DFT results

TaNbAsP [Imm2] | PW91 | density of states within about 0.2 eV of the Fermi level: 0.143 states/eV per atom
AlO2Rb [Fd-3m], (111)-plane biaxial strain: +1.6% | PBEsol | lattice constant a: 8.142 Å | density: 3.556 g/cm³ | mean distance to the nearest neighbour: 2.151 Å | shortest distance from Al to its first shell of neighbours: 1.747 Å | longest distance from Al to its first shell of neighbours: 1.768 Å | strain normal to the (111) plane: -0.733 %; vs measured: unstrained AlO2Rb (Fd-3m): a = 7.91 Å (diffraction)